When TiNiSn (F-43m) is measured, the shear modulus is 67.5 GPa (half-Heusler, isotropic polycrystal, printed as c44, RUS) and the Young's modulus is 171.6 GPa (half-Heusler, polycrystal, hot-pressed, RUS). PBEsol gives half-Heusler TiNiSn (F-43m, #216) a Voigt–Reuss–Hill shear modulus of 73.88 GPa, a modulus of elasticity (Hill average) of 188.1 GPa, a C11 of 244.0 GPa, a C12 of 85.23 GPa and a C44 of 70.42 GPa.
PBEsol predicts that SnSTe (I212121, #24) (-3% uniaxial strain along [100]) has an E_strain of 1.734 meV atom⁻¹ and a uniaxial stress σ (positive in tension) of -0.560 GPa.
r2SCAN predicts that NbZn6Sn (P4/mmm) (on the lattice of NbPd6Sn) has a mean nearest-neighbour distance of 2.757 Å and a Zn-site bond length averaged over the 12 nearest neighbours of 2.809 Å.
M05-2X predicts that Mg3Te2S (Cc) (+0.75% biaxial strain in the (001) plane) has a computed smallest direct gap of 5.107 eV.
PET-OMat-S (machine-learned potential) predicts that La2AsTe (R-3m) has a C44 of 46.23 GPa, a VRH Poisson's ratio of 0.278, a polycrystalline longitudinal sound velocity of 3.984 km/s, a vt (polycrystal) of 2.210 km/s and a Debye temperature from elastic wave velocities of 231.3 K.
HSE06 predicts that Pd8TeS (P-4, #81) has an atomic volume of 16 Å^3/atom.
PET-OMAD-S (machine-learned potential) gives NaBeSb (P-6m2, #187) a lowest Γ-point phonon frequency excluding acoustic modes (imaginary reported as negative) of 110.0 cm^-1.
HISS+SOC gives La3H3I2ClBr3 (Cm, #8) a computed smallest direct gap of 4.910 eV.
PBEsol gives AlB2P3 (P3m1) an atomic volume of 14 Å^3/atom.
PET-OMat-S+D3(BJ) (machine-learned potential) predicts that Si3GeTe4I4 (P1, #1) (-0.75% biaxial strain in the (010) plane) has a lowest Γ-point phonon frequency excluding acoustic modes (imaginary reported as negative) of 33.52 cm^-1.
When Ca3SiO (Pnma) is measured, the volume is 20.98 Å³/atom (diffraction). HSE06 gives Ca3SiO (Imma, #74) an atomic volume of 21 Å^3/atom.
MS-PBEl gives Au2In3 (P-3m1, #164) an E_f of -0.2 eV/atom.
SG4 gives V2ZnN (P63/mmc, #194) a density of states within about 0.2 eV of the Fermi energy of 0.672 states/eV per atom.
PBEsol predicts that Nb4Co4Ga2BiSb (I-4, #82) has an atomic volume of 16 Å^3/atom.
HSEsol gives PdAl (P213) (+2% biaxial strain in the (001) plane) a lowest Γ-point phonon frequency excluding acoustic modes (imaginary reported as negative) of 122.3 cm^-1.
PET-MAD-S 1.6 (machine-learned potential) gives SrPd2Au4 (I4/mmm, #139) a lowest Γ-point phonon frequency excluding acoustic modes (imaginary reported as negative) of 41.13 cm^-1.
optB88-vdW predicts that Nb6WPt (I4/mmm) (remark: doubtful: it includes the strain energy of another functional's geometry) has an E_f of -0.2 eV/atom.
HSE06 predicts that TiRhAg2 (I4/mmm, #139) (at 3 GPa) has an atomic volume of 15 Å^3/atom.
SevenNet-0 (machine-learned potential) gives YZn3As3 (P63/mmc, #194) a bulk elastic modulus of 62 GPa.
HSE06 predicts that Fr2ZnF5 (P4/mmm, #123) has a lowest Γ-point phonon frequency excluding acoustic modes (imaginary reported as negative) of 39.72 cm^-1.
PBEsol+DMFT gives Ni2Ru3 (R-3m, #166) a computed bandgap of 0.0 eV.
PBEsol predicts that Cs3TeH (Pm-3m) has a Voigt–Reuss–Hill shear modulus of 9.64 GPa, a modulus of elasticity (Hill average) of 23.16 GPa, a C11 of 30.51 GPa, a C12 of 4.11 GPa and a C44 of 7.80 GPa.
r2SCAN gives ZrVGe (I4/mmm) a density of states within about 0.2 eV of the Fermi energy of 0.505 states/eV per atom.
PBEsol gives LiIrTe2 (P-3m1, #164) a C44 of 37.26 GPa, a VRH Poisson's ratio of 0.224, a polycrystalline longitudinal sound velocity of 3.419 km/s, a vt (polycrystal) of 2.038 km/s and a Debye temperature from elastic wave velocities of 243.2 K.